DFT results

| crystal | space group | case | method | atomic volume [Å^3/atom] | measured |
|---|---|---|---|---|---|
| tetragonal perovskite RuSrO$_{3}$ | #140 | - | GGA-PBEsol | 11.9 | RuSrO3 (Pnma): volume 12.08 Å³/atom (diffraction) |
| cubic In$_{2}$Pt | #225 | - | GGA-PBEsol | 21.8 | volume 21.37 Å³/atom (diffraction) |
| monoclinic W$_{7}$Ta | #12 | - | PET-MAD-S 1.6 (machine-learned potential) | 16.2 | - |
| rhombohedral Nb$_{3}$Zr$_{2}$C$_{2}$N$_{3}$ | #160 | P = 3 GPa | vdW-DF2 | 12.3 | - |
| AlB5N4P2 | P3m1 | - | PBE+D3(BJ) | 10.5 | - |
| hexagonal WVMo$_{2}$S$_{8}$ | #187 | - | PBE+D3(BJ) | 17.1 | - |
| cubic SnTiSr$_{2}$O$_{6}$ | #225 | - | GGA-PBEsol | 12.6 | - |
| trigonal Zn$_{2}$MgO$_{3}$ | #156 | ε$_{biax}$ = -3% in the (10$\bar{1}$0) plane | GGA-PBE | 12.0 | - |